Computed values

Cs2SrBe2F8 (R-3m, #166) by SevenNet-0+D3(BJ) (machine-learned potential) => heat of formation -3.32 eV/atom
Li2NbF6 (P-31m, #162) by HSE06 => density of states within about 0.2 eV of the Fermi energy 1.075 states/eV per atom
Ag2SrCaMg2Si2N6 (C2, #5) by MACE-MPA-0+D3(BJ) (machine-learned potential) (remark: without LO-TO splitting) => highest phonon wavenumber at q = 0 (without LO–TO splitting) 833 cm-1
C7H6N4Se3 (P-1, #2), in the C7H6N4S3 lattice by r2SCAN+D3(BJ) => hole effective mass mh* harmonically averaged over directions 2.483 m₀
W2FePt9 (P4/mmm) by r²SCAN => heat of formation -0.18 eV/atom
YZr8 (P6/mmm, #191) by PBEsol => lowest optical phonon frequency at Γ (imaginary shown as negative) 81.82 cm-1
HfZrVSe6 (P3m1, #156) by PET-OMat-S (machine-learned potential) => bulk modulus 21 GPa
Zr3WN6 (Cmc21, #36) by PBEsol => heat of formation -1.36 eV/atom
Mg5Au3 (Cmmm, #65) by PBEsol => density of states within about 0.2 eV of the Fermi energy 0.289 states/eV per atom
Cd2CoC10N4O8H14Cl4 (P-1, #2) by PBEsol (remark: doubtful) => Hill shear modulus 8.50 GPa, Hill Young's modulus EH 22.04 GPa, VRH Poisson's ratio 0.296, longitudinal sound speed in the polycrystalline material 3.505 km/s, vt (polycrystal) 1.888 km/s, Debye temperature from elastic constants 273.8 K
IrSi (iridium monosilicide) (P21/c, #14) by PBEsol => density of states within about 0.2 eV of the Fermi energy 0.094 states/eV per atom
Ca3Al2O6 (tricalcium aluminate) (I4/mmm, #139) by rigid-ion Morse (force field) => Hill shear modulus 45.85 GPa, Hill Young's modulus EH 124.9 GPa, elastic stiffness constant C11 197.1 GPa, elastic stiffness constant C12 190.0 GPa, elastic stiffness constant C13 80.43 GPa, elastic stiffness constant C33 264.6 GPa [experiment: Ca3Al2O6 (Pa-3): Young's modulus 145 GPa]
α-carbon monoxide (P213, #198) by DD-r2SCANH => calculated minimum vertical band gap 12.58 eV
CrInTe4 (P2/m) by PBEsol+DMFT => calculated band gap Eg 0.00 eV
Ru2NiGeSi2 (P4/mmm, #123) by SevenNet-l3i5 (machine-learned potential) => Hill shear modulus 38.89 GPa, Hill Young's modulus EH 109.9 GPa, elastic stiffness constant C11 333.1 GPa, elastic stiffness constant C12 208.8 GPa, elastic stiffness constant C13 188.1 GPa, elastic stiffness constant C33 195.3 GPa
Pb3MgS4 (P4/mmm, #123), under biaxial strain of +2% in the (001) plane by MACE-MPA-0 (machine-learned potential) => average volume per atom 26.2 Å^3/atom
ZrNAt (Pmmn) by rev-vdW-DF2 => bulk modulus 39 GPa
LuInCl6 (C2/m, #12) by vdW-DF-cx (remark: doubtful: it includes the strain energy of another functional's geometry) => relative energy vs. C2/c ordering 4.171 meV/atom
vacancy-ordered double perovskite rubidium hexachloroplatinate, under biaxial strain of +0.5% in the (001) plane by HSE06 => calculated band gap Eg 3.28 eV
CaH2 (calcium hydride) (Fm-3m, #225), starting from the CaF2 prototype by mBJ => calculated band gap Eg 2.78 eV
β-mercury sulfide (F-43m, #216) by LDA => average volume per atom 24.2 Å^3/atom [experiment: volume 25.05 Å³/atom (diffraction)]
AuHg4 (I4/m, #87) by WC => density of states within about 0.2 eV of the Fermi energy 0.331 states/eV per atom
Y2ZrC3 (P-3m1, #164) by AM05 => calculated band gap Eg 0.00 eV
C26H8F4N4S2 (P21/c, #14), pressurized to 0.5 GPa by rVV10 => average volume per atom 11.1 Å^3/atom [experiment: C26H8F4N4S2 (P21/c) at ambient pressure: volume 12.05 Å³/atom (298 K, diffraction)]